Computed values

crystal & space group & system & theory & remark & result & experiment \\
\hline
rutile cobalt difluoride & - & - & PBEsol & - & lattice constant a 4.608 Å; lattice constant c 3.187 Å & a = 4.695, c = 3.182 Å (rutile, 300 K) \\
monoclinic HgMg$_4$S$_4$Se$_2$Zn & Cm & iodine incorporated on the sulfur sublattice (site 1 of 4), substituted fraction x = 1/8 & r2SCAN & - & lattice constant a 21.37 Å; lattice constant b 4.151 Å; lattice constant c 6.729 Å; mean distance from the doped site to its 4 nearest neighbours 2.907 Å; change in volume per atom 4.575 % & - \\
rhombohedral InSbTe$_3$ & R3m & nanosheet, layer number N = 1 & LDA & doubtful & ionization energy 5.07 eV & - \\
tetragonal Al$_2$AsSb & P$\bar{4}$m2 & - & PET-OMat-S (machine-learned potential) & - & volume 26.8 Å³/atom & - \\
cubic yttrium platinum antimonide & F$\bar{4}$3m & - & HSE06 & - & calculated smallest direct gap 1.032 eV & band gap = 0.16 eV (high-temperature resistivity) \\
monoclinic GePt$_4$Si$_3$ & Pm & - & PBE & - & density of states within about 0.4 eV of the Fermi level 0.263 states/eV per atom & - \\
Co5NiP3 & Amm2 & - & PET-OMat-S (machine-learned potential) & - & bulk modulus 208 GPa & - \\
(10$\bar{1}$0) 6H-zinc(II) sulfide surface & - & d$_{slab}$ = 10.9 Å & r2SCAN & - & mean distance to the nearest neighbour 2.246 Å; distance between the film's outermost nuclei 10.41 Å; shortest distance between two atoms 2.086 Å & - \\
(110) fct FePt surface & - & d$_{slab}$ = 5.7 Å & AM05 & doubtful: it includes the strain energy of another functional's geometry & surface energy 2.71 J/m2 & - \\
(0001) rh-indium sesquioxide surface & - & d$_{slab}$ = 12.1 Å & HSE06@PBE & - & calculated smallest direct gap 2.681 eV & bulk In2O3 (cubic bixbyite, Ia-3): band gap = 2.7 eV (single crystal, photoemission) \\
tetragonal germanium diselenide & I$\bar{4}$2d & neutral selenium-site vacancy, 24-site supercell, μ_Ge at the Ge-rich limit & PBE & - & formation energy 0.87 eV & - \\
(111) antifluorite potassium telluride surface & - & d$_{slab}$ = 19.0 Å & r2SCAN & - & ionization energy 3.64 eV & - \\
monoclinic divanadium hydride & C2/m & - & BLYP & - & density of states within about 0.4 eV of the Fermi level 0.709 states/eV per atom & - \\
(100) tetragonal HfOSi surface & P4/nmm & d$_{slab}$ = 8.2 Å & PBE & - & work function 4.43 eV & - \\
ZrTa3C4 & Pm-3m & - & PBE & doubtful: it includes the strain energy of another functional's geometry & energy of mixing from ZrC and TaC in the Fm-3m structure -6.304 meV/atom & - \\
(001) tetragonal AgMg$_2$ surface & I4/mmm & d$_{slab}$ = 10.1 Å & WC & - & density of states within about 0.2 eV of the Fermi level 0.323 states/eV per atom & - \\